Computed values

SCAN predicts that LuIr2 (space group #227) has a lattice constant a of 7.400 Å. When LuIr2 (Fd-3m) is measured, a = 7.453 Å (diffraction).
rVV10 gives orthorhombic CaCl2 (space group Pnnm) a lattice constant a of 6.161 Å, a lattice constant b of 6.482 Å and a lattice constant c of 4.135 Å. When CaCl2 (Pnnm) is measured, a = 6.24, c = 4.2 Å (on the paper's own axes).
LAK predicts that D8₈ Mn5Si3 has a lattice constant a of 7.073 Å and a lattice constant c of 4.895 Å. Experiment gives it a = 6.912, c = 4.812 Å.
vdW-DF3-opt2 gives B2 FeAl a lattice constant a of 2.856 Å. As measured, it has a = 2.9 Å (B2, κ2 phase in aluminium bronze).
r2SCAN meta-GGA predicts that PrLuSe3 (space group #63) has a lattice constant a of 4.041 Å, a lattice constant b of 13.123 Å and a lattice constant c of 9.970 Å. In the lab, PrLuSe3 (Cmcm) shows a = 4.005, b = 12.996, c = 9.865 Å (single crystal, 193 K, single-crystal X-ray diffraction, on the paper's own axes).
SCAN predicts that zhangpeishanite (BaClF) has a lattice constant a of 4.392 Å and a lattice constant c of 7.222 Å. When BaClF (P4/nmm) is measured, a = 4.394 Å.
vdW-DF2 gives wurtzite-derived Zn2PN3 a lattice constant a of 9.574 Å, a lattice constant b of 5.599 Å and a lattice constant c of 5.086 Å. In experiments on it, a = 9.378, b = 5.477, c = 4.924 Å (powder X-ray diffraction, on the paper's own axes).
r2SCANh predicts that L21 Cu2MnAl has a lattice constant a of 5.923 Å. When it is measured, a = 5.96 Å (bcc, 298 K).
DFT (PBE) predicts that Tl2Hg3Te4 (space group #15) has a lattice constant a of 13.269 Å, a lattice constant b of 7.437 Å, a lattice constant c of 14.579 Å and a cell angle β of 117.37 degrees.
r2SCAN meta-GGA gives Sr5Nb4O15 (space group #165) a lattice constant a of 5.671 Å and a lattice constant c of 22.955 Å. As measured, Sr5Nb4O15 (P-3c1) has a = 5.666, c = 22.968 Å (293 K, diffraction).
r2SCAN0 predicts that uvarovite (Ca3Cr2Si3O12) has a lattice constant a of 11.945 Å. Experiment gives it a = 11.999 Å (garnet, 299 K, X-ray diffraction).
DFT-LDA predicts that baryte (BaSO4) has a lattice constant a of 8.730 Å, a lattice constant b of 5.312 Å and a lattice constant c of 7.020 Å. Experiment gives BaSO4 (Pnma) a = 8.879, b = 5.454, c = 7.154 Å (diffraction, on the paper's own axes).
vdW-DF3-opt2 predicts that fcc PdH has a lattice constant a of 4.105 Å. As measured, it has a = 4.11 Å (β, NaCl type, extrapolated to stoichiometric PdH).
PBE+D3 gives CaCl2-type CaBr2 (space group #58) a lattice constant a of 6.475 Å, a lattice constant b of 6.888 Å and a lattice constant c of 4.300 Å. As measured, it has a = 6.584, b = 6.871, c = 4.342 Å (diffraction, on the paper's own axes).
SCAN predicts that PrRu4P12 (space group Im-3) has a lattice constant a of 8.047 Å. In the lab, it shows a = 8.052 Å (filled skutterudite).
revPBE predicts that Tb3Fe5O12 (space group #230) has a lattice constant a of 12.545 Å. When it is measured, a = 12.436 Å (garnet, 298 K).
DFT (PBEsol) gives Ni3B (space group #62) a lattice constant a of 5.133 Å, a lattice constant b of 6.549 Å and a lattice constant c of 4.334 Å. Measurements on Ni3B (Pnma) find a = 5.227, b = 6.613, c = 4.39 Å (powder XRD, on the paper's own axes).
DFT (PBEsol) gives CsSbS2 (space group #14) a lattice constant a of 7.476 Å, a lattice constant b of 9.719 Å, a lattice constant c of 7.124 Å and a cell angle β of 102.70 degrees. Experimentally, CsSbS2 (P21/c) has a = 7.715, c = 7.059 Å (structure determination, on the paper's own axes).
DFT (PBE) gives VCl3 (space group #148) a lattice constant a of 6.247 Å and a lattice constant c of 20.114 Å. In experiments on VCl3 (R-3), a = 6.045 Å (FeCl3 type, X-ray powder diffraction).
DFT (PBE) predicts that LBO (LiB3O5) has a lattice constant a of 8.513 Å, a lattice constant b of 7.406 Å and a lattice constant c of 5.255 Å. Experiment gives it a = 8.444, b = 7.377, c = 5.189 Å (173 K, diffraction, on the paper's own axes).
DFT-LDA gives L12 YbIn3 a lattice constant a of 4.490 Å. When YbIn3 (Pm-3m) is measured, a = 4.611 Å (diffraction).
r2SCAN0 predicts that NdAlGe (space group #109) has a lattice constant a of 4.255 Å and a lattice constant c of 14.597 Å. When NdAlGe (I41md) is measured, a = 4.231, c = 14.636 Å (tetragonal LaPtSi type, 173 K, single crystal x-ray diffraction).
r2SCAN+D3 predicts that α-NbO2 (space group I41/a) has a lattice constant a of 13.694 Å and a lattice constant c of 5.978 Å. In experiments on it, a = 13.68, c = 5.97 Å (tetragonal).
revPBE gives NH4Cl (space group P-43m) a lattice constant a of 3.984 Å.